Simulation summary

formula & symmetry & case & method & remark & result & experiment \\
\hline
LiMgInO$_3$ & Imm2, No. 44 & (010) surface & r²SCAN+rVV10 & - & semilocal electron affinity 2.32 eV; semilocal ionisation energy 5.65 eV & - \\
Th$_2$Al & I4/mcm, No. 140 & - & r²SCAN & - & energy of formation -0.26 eV/atom & - \\
C15 erbium dialuminide & - & - & r²SCAN & - & energy of the cheapest swap of two unlike atoms 3.47 eV & - \\
Ti$_3$Mo$_2$Si$_3$ & Amm2, No. 38 & - & r²SCAN & - & volume 14.8 Å³/atom & - \\
MgIn$_3$ & Pm$\bar{3}$m, No. 221 & - & r²SCAN & - & surface energy of the lowest termination of the easiest face 0.35 J/m²; work function of the lowest termination of the easiest face 3.88 eV & - \\
MgSb$_2$O$_6$ (magnesium antimonate) & P$\bar{3}$1m, No. 162 & - & r²SCAN+rVV10 & - & volume 11.5 Å³/atom & MgSb2O6 (P42/mnm): volume = 10.97 Å³/atom (diffraction) \\
Mn$_{31}$VN$_{32}$ & I4/mmm, No. 139 & - & r²SCAN & - & volume 9.2 Å³/atom & - \\
Ga$_2$SnTe & I$\bar{4}$2d, No. 122 & - & a search for surface states (r²SCAN+rVV10) & may differ on a face or cut of like energy; a narrow gap among heavy atoms, without spin-orbit coupling & calculated reach of empty surface states into the gap 0.00 eV; calculated reach of filled surface states into the gap 0.00 eV; calculated part of the gap that surface states fill 0.00 eV & - \\
Pd5Ge & C2/m & (130) surface & RPBE & - & surface energy 1.14 J/m2 & - \\
4H-stannic sulfide & - & - & G₀W₀@r²SCAN (with r²SCAN's spin-orbit coupling added) & - & calculated least direct gap by G0W0 with spin-orbit coupling 2.63 eV; calculated excess of the least direct gap over the band gap by G0W0 with spin-orbit coupling 0.24 eV & - \\
SrHCl (strontium hydride chloride) & P4/nmm, No. 129 & - & PBEsol ΔSCF, scaled to measurement & - & estimated energy of Ce³⁺'s lowest 4f-5d absorption 3.59 eV & - \\
NpH$_3$CPO$_5$ & P$\bar{1}$, No. 2 & - & r²SCAN+rVV10 & - & volume 13.0 Å³/atom & - \\